wurtzite-derived ZnTiN$_{2}$ | B3PW91 | calculated bandgap: 3.8 eV
Sn$_{2}$SiSSe$_{5}$ (P3m1, No. 156) | HSE06 | calculated bandgap: 0.9 eV
RuPtAgAl (F-43m) | rVV10 | calculated bandgap: 0.0 eV
In$_{6}$P$_{4}$SbAs (C222, No. 21) | evGW@r²SCAN | calculated bandgap: 0.7 eV
Mg5NiIn (P4/mmm), +1.5% biaxial strain in the (001) plane, other dimensions held | N12 | calculated bandgap: 0.0 eV
Au$_{3}$VS$_{3}$Te (R3m, No. 160) | HSE06 | calculated bandgap: 1.4 eV
Sc$_{2}$GeBr$_{2}$ (R-3m, No. 166) | rev-vdW-DF2 | calculated bandgap: 0.0 eV
Ta-Mn-Ir compound Ta$_{5}$Mn$_{4}$Ir (P4/mmm, No. 123) | LDA | calculated bandgap: 0.0 eV
MgCd$_{4}$S$_{3}$Te$_{2}$ (R3m, No. 160), uniaxial [0001] strain of +3% | PBEsol | calculated bandgap: 0.0 eV
Ca4N2HCl (R-3m), on the lattice of Sr4N2HCl | evGW0@r²SCAN | calculated bandgap: 3.3 eV
Cu$_{6}$V$_{2}$S$_{4}$TeSe$_{3}$ (Cm, No. 8) | r²SCAN0 | calculated bandgap: 2.4 eV
Hg$_{3}$Be$_{2}$Se$_{4}$Te (R3m, No. 160) | r2SCAN | calculated bandgap: 0.0 eV
RbBrF$_{2}$ (R-3m, No. 166), lattice parameters set to CsBrF$_{2}$ values | RS-DDH | calculated bandgap: 7.7 eV
Al$_{2}$NP (R3m, No. 160) | HSE06 | calculated bandgap: 0.3 eV
BaBiSbB$_{2}$O$_{7}$ (R3, No. 146) | RS-DDH | calculated bandgap: 4.3 eV
C8H8N2Se2 (C2/c), at 3 GPa | GW (G₀W₀@PBEsol) | calculated bandgap: 1.8 eV
scandium aluminum nitride Sc$_{7}$AlN$_{8}$ (Imm2, No. 44), P = 8 GPa | r2SCAN | calculated bandgap: 1.0 eV
PdIn (Pm-3m), -1.5% biaxial strain in the (111) plane | HSE06 | calculated bandgap: 0.0 eV; vs expt.: unstrained PdIn (B2, Pm-3m): band gap 0 eV (a metal, no gap)
Ti2IrAl5 (C2/m) | HISS | calculated bandgap: 0.0 eV
Cr-Al compound CrAl$_{3}$ (I4/mmm, No. 139), uniaxial [001] strain of -1% | HSE06 (remark: not the ground state) | calculated bandgap: 0.0 eV
Cs-Rb-Ag-Bi compound CsRbAgBi (P2$_{1}$/m, No. 11) | DD-r²SCANH | calculated bandgap: 1.6 eV
vanadium selenide V$_{2}$Se$_{5}$ (P2$_{1}$/m, No. 11) | HSE06+D3(BJ) | calculated bandgap: 0.0 eV
Na$_{2}$BaSrB$_{2}$O$_{6}$ (Cm, No. 8) | PBE0-1/3 | calculated bandgap: 7.0 eV
HfTi2Fe3Rh3Ga3 (Imm2) | HSE06 (remark: doubtful) | calculated bandgap: 0.9 eV
Zr3AlO (Cmcm), +1% biaxial strain in the (001) plane | PBEsol | calculated bandgap: 0.0 eV
Pb$_{4}$SSe$_{2}$Te (R3m, No. 160), R3m-type order, 20% pairs of dissimilar atoms | LDA | calculated bandgap: 0.3 eV
Au3Cu2 (P-3m1), +3.6% uniaxial strain along [11-20] | HSE06 | calculated bandgap: 0.0 eV
C$_{4}$H$_{4}$N$_{6}$S$_{2}$ (C2/c, No. 15), P = 8 GPa | HSE06+D3(BJ) (remark: doubtful: the cell isn't fully relaxed) | calculated bandgap: 4.7 eV
NaAgBaFeV$_{2}$O$_{8}$ (P3m1, No. 156) | LAK (remark: doubtful: a missing or small moment may come from starting with too little spin, or none) | calculated bandgap: 1.7 eV
TiPt$_{2}$S$_{2}$Se$_{4}$ (P-3m1, No. 164), ε$_{biax}$ = -2% in the (0001) plane | GFN1-xTB (tight binding) (remark: doubtful: it relaxed to a cell whose proportions differ from the given one's by over 8%) | calculated bandgap: 0.0 eV
Li$_{2}$BeSiTe$_{4}$ (P1, No. 1) | mTASK | calculated bandgap: 1.5 eV
AlGa3O6 (R3) | GW (G₀W₀@PBE) | calculated bandgap: 5.4 eV; vs expt.: Al0.5Ga1.5O3 (alloy, monoclinic beta, C2/m): band gap 5.15 eV (film, XPS energy loss onset)